DFT results

At the DFT (r2SCAN) level, AgPtEuGe2 [I-4m2, #119] (remark: not the ground state) shows a magnetization M of 1.38 μB per atom.

According to SevenNet-0 (machine-learned potential), Al2IrMo5 [P-4m2, #115] has an average volume per atom of 15.2 Å³ per atom.

According to GW (G0W0 from r2SCAN), Fe2SrS4 [I4/m, #87] (on the lattice of BaFe2S4) has a calculated direct band gap of 2.862 eV.

At the MACE-MPA-0 (machine-learned potential) level, Li8Cr [I4/mmm, #139] (on the lattice of CrAu8) (remark: without LO-TO splitting) shows an ω_max(Γ) of 350 cm-1.

At the AM05 level, Mg2SiO4 [P-3m1] (+3% biaxial strain in the (0001) plane) shows a one-third of the trace of the high-frequency dielectric tensor of 2.796, a polarization-averaged long-wavelength refractive index of 1.672 and an optical anisotropy Δn (n_e − n_o) of 0.013. Experimentally, unstrained Mg2SiO4 (forsterite) has a refractive index of 1.67 (at 589 nm, single value for birefringent crystal). Experimentally, unstrained Mg2SiO4 (forsterite, Pnma) has a size of the birefringence of 0.035 (at 589 nm).

At the BEEF-vdW level, ordered In0.6Al0.2Ga0.2Sb [Cm, #8] shows a formation enthalpy of -0.12 eV per atom.

At the DFT (PBEsol) level, RuTi3CN3 [Pmm2, #25] shows a bulk elastic modulus of 286 GPa.

At the DFT (r2SCAN) level, Sc2CS [R3m, #160] (+1% biaxial strain in the (0001) plane) shows an a of 3.464 Å, a unit-cell parameter c of 18.16 Å, a calculated density of 3.537 g/cc, an average nearest-neighbor distance ⟨d_NN⟩ of 2.426 Å, a minimum first-shell coordination distance d_min of Sc of 2.334 Å and a distance from Sc to its farthest first-shell neighbor of 2.366 Å.

At the DFT-LDA level, Zr2N2Se [P6_3/mmc, #194] (-0.5% biaxial strain in the (0001) plane) shows a calculated direct band gap of 1.469 eV.

According to DFT (PBEsol), CaCN2 [R-3m, #166] (remark: doubtful: it relaxed to a cell whose proportions differ from the given one's by over 8%) has a calculated band gap of 3.51 eV.

At the DFT (r2SCAN) level, TlNa2PO4 [I-42m, #121] shows a formation enthalpy of -2.11 eV per atom.

At the DFT (PBEsol) level, Mg3CdO4 [Cmmm] shows a VRH shear modulus G of 91.13 GPa, a VRH-averaged elastic modulus E of 227.9 GPa, a Poisson's ratio (Voigt–Reuss–Hill average) of 0.251, a longitudinal sound speed in the polycrystalline material of 7.404 km s⁻¹, a polycrystalline shear wave velocity of 4.272 km s⁻¹ and a Debye characteristic temperature from elastic data of 647.7 K.

At the DFT (PBEsol) level, GaFeIrSc [F-43m, #216] shows a magnetization M of 0.21 μB per atom.

At the DFT (PBEsol) level, HfFe4Si3 [P4/mmm, #123] (-3% biaxial strain in the (001) plane, other dimensions held) shows a lowest q = 0 optical phonon frequency ν_opt (minus sign if imaginary) of 195.0 cm-1.

At the DFT-LDA level, ZrYF6 [Fm-3m, #225] shows a N(E) within ~0.2 eV of E_F of 0.706 states/eV per atom.

At the hybrid DFT (HSE06) level, SnMoW6 [Pm-3, #200] (on the lattice of Nb6MoSn) shows a calculated band gap of 0.00 eV.

At the AK13 level, CrNa3H6 [R-3, #148] shows a largest single-site spin moment (m_max) of 3.048 μ_B.

At the PET-OMat-S (machine-learned potential) level, InNiAu [F-43m, #216] (remark: without LO-TO splitting) shows an ω_max(Γ) of 157 cm-1.

At the SevenNet-0 (machine-learned potential) level, IrCeSi3 [I4mm, #107] (on the lattice of LuIrSi3) shows a lowest q = 0 optical phonon frequency ν_opt (minus sign if imaginary) of 75.92 cm-1.

At the HSE06+D3 level, As2Se3 [P-3m1] (+1.6% biaxial strain in the (0001) plane) shows an average volume per atom of 23.7 Å³ per atom. As measured, unstrained As2Se3 (P21/c) has a volume of 25.62 Å³/atom (diffraction).

At the hybrid DFT (HSE06) level, Ti3TaHf2N6 [R32, #155] (remark: doubtful: it includes the strain energy of another functional's geometry) shows a formation enthalpy of -1.61 eV per atom.

At the DFT (PBEsol) level, ordered In0.2Ga0.8Sb0.6As0.4 [R3m, #160] shows an average volume per atom of 27.3 Å³ per atom.

At the GW (G0W0 from PBEsol) level, hcp Al [P6_3/mmc, #194] (+1.6% uniaxial strain along [0001]) (remark: doubtful: the k-mesh, or the interpolation on it, may be too coarse) shows a N(E) within ~0.2 eV of E_F of 0.417 states/eV per atom.

According to r2SCAN+D3(BJ), I2Br [C2, #5] (+3% uniaxial strain along [010], other dimensions held) has a calculated direct band gap of 1.739 eV.

According to MACE-MPA-0 (machine-learned potential), Pd4Ge [P2/m] has a highest zone-center phonon frequency of the computed cell of 240.8 cm-1.

At the HISS level, Co2HfSi2 [I4/mmm] shows a calculated band gap of 0.00 eV.

According to PBEsol+DMFT, Zr3NbAl2C2 [P3m1] has a largest persistent d-electron local moment in the paramagnet of 0.052 μ_B, a largest instantaneous d-shell moment m_inst of 1.696 μ_B and an effective mass enhancement of 1.029.

According to HSE06+D3(BJ), GaTlO2Cl2 [C2/c, #15] has an average volume per atom of 18.1 Å³ per atom.

According to mBEEF, zinc-blende SiGe [F-43m] (+2.25% uniaxial strain along [110], other dimensions held) has a strain energy per atom of 4.948 meV/atom and a uniaxial stress (+ tensile, − compressive) of 3.720 GPa.

According to DFT (PBEsol), ordered Sc0.625Ga0.375N [P4mm, #99] has an average volume per atom of 10.6 Å³ per atom.

At the N12 level, ordered In0.5Ga0.5Se [Pmn2_1, #31] (remark: doubtful: it relaxed to a cell whose proportions differ from the given one's by over 8%) shows an average volume per atom of 25.4 Å³ per atom.

According to WC, CuVTa2 [P4_2/mmc, #131] has a magnetization M of 0.19 μB per atom.